DFT results

tausonite (strontium titanium oxide) was studied in GGA-PBEsol, where its lattice constant a equals 3.893 Å, its density equals 5.164 g/cm³, its mean distance to the nearest neighbour equals 2.108 Å and its mean distance from Ti to its 6 nearest neighbours equals 1.946 Å. As measured, it has a = 3.9 Å (cubic perovskite, ceramic, 298 K, powder XRD) and a density of 5.13 g/cm³ (isometric, single crystal).

Within GGA-PBEsol, Al3Au [I4/mmm, #139] is found to have a density of states within about 0.4 eV of the Fermi level of 0.350 states/eV per atom.

HfSnCl8 [P2, #3] ((1,1) superlattice) was studied in PBE+D3(BJ) (remark: doubtful), where its hole mass (harmonic mean over directions) equals 2.513 m_e.

Within PBE0@PBE, a two-dimensional (2D) nanosheet of tungsten(IV) oxide (180°-twisted bilayer, O-on-W stacking) is found to have an ionization potential of 7.0 eV.

Within GGA-PBE, Hf4CN [Cmmm, #65] ((1,1) superlattice) is found to have a mean distance from C to its 6 nearest neighbours of 2.265 Å.

Within LAK, FePtNi2 [P2/m, #10] is found to have a density of states within about 0.4 eV of the Fermi level of 0.602 states/eV per atom, a spin polarisation near the Fermi level of -58.41 % and a largest spin moment on one atom of 3.275 μB.

iron monoboride [Cmcm, #63] was studied in PET-OMat-S (machine-learned potential), where its volume equals 8 Å³ per atom. In the lab, FeB (Pnma) shows a volume of 8.23 Å³/atom (300 K, diffraction).

Within HSE06@PBE, a two-dimensional (2D) nanosheet of hafnium disulphide is found to have a theoretical smallest direct gap of 3.159 eV.

Within LDA, MoGeSi [I4mm] is found to have an energy of formation of -0.4 eV per atom.

Within GGA-PBEsol, Fe4MnPtPd2 [Pmmm, #47] ((1,1) superlattice) is found to have a mean distance from Mn to its 12 nearest neighbours of 2.577 Å.

Within GGA-PBE, CrS2 [I-42d] is found to have a largest spin moment on one atom of 2.134 μB.

Within LDA, a two-dimensional (2D) nanosheet of NbSeTe (bilayer, 0° twist, Se at the hollow site) is found to have a density of states within about 0.2 eV of the Fermi level of 0.981 states/eV per atom.

Within r²SCAN, Ag3Au3Sn2 [P-6m2, #187] is found to have a lattice constant a of 6.100 Å, a lattice constant c of 4.718 Å, a density of 12.58 g/cm³, a mean distance to the nearest neighbour of 2.934 Å and a mean distance from Sn to its 12 nearest neighbours of 3.008 Å.

Within GGA-PBE, a two-dimensional (2D) nanosheet of nickel dibromide is found to have a largest spin moment on one atom of 1.407 μB.

Within rSCAN, HfZr3N4 [Cmmm, #65] (remark: doubtful: it includes the strain energy of another functional's geometry) is found to have an energy of formation of -2.0 eV per atom.

Within r²SCAN+D3(BJ), a two-dimensional (2D) nanosheet of SnZnTe2 (2L, θ = 180°, Te atop Te) is found to have a theoretical band gap of 0.3 eV.

Within rSCAN, a sheet of Cd2AsI (two layers, turned 180°, I over As) is found to have an ionization potential of 4.4 eV.

CoNi3Al4Si4 [P21/m, #11] ((4,4) superlattice) was studied in LDA, where its energy of formation equals -0.5 eV per atom.

MnP-type palladium monogermanide was studied in rSCAN (remark: doubtful: it includes the strain energy of another functional's geometry), where its energy of formation equals -0.4 eV per atom.

Within PET-OMat-S (machine-learned potential), Cs2SnCdI6 [P4/m, #83] is found to have an energy of formation of -1.1 eV per atom.

Within r²SCAN, a two-dimensional (2D) nanosheet of AsSbSe2Te (180°-twisted bilayer, Se-on-Te stacking) (remark: doubtful) is found to have an ionization potential of 5.3 eV.

Within PBEsol+D3, a two-dimensional (2D) nanosheet of Ga2SeS (parallel bilayer, S-on-Se stacking) is found to have a binding energy of the two layers of 0.237 J/m².

Within GGA-PBE, CuNbO3 [R-3c, #167] is found to have a theoretical band gap of 0.4 eV. Experimentally, CuNbO3 (C2/m) has a band gap of 2.0 eV (approximate value).

Within GGA-PBE, NiIr [P4/mmm, #123] ((1,1) superlattice) is found to have a density of states within about 0.4 eV of the Fermi level of 1.421 states/eV per atom, a Drude plasma energy (mean over directions) of 7.147 eV, a Drude plasma energy (in the basal plane) of 7.387 eV, a Drude plasma energy (along c) of 6.641 eV, a resistivity times mean free path, ρλ (mean over directions) of 4.790 10⁻¹⁶ Ω m² and a resistivity times mean free path, ρλ (in the basal plane) of 4.622 10⁻¹⁶ Ω m².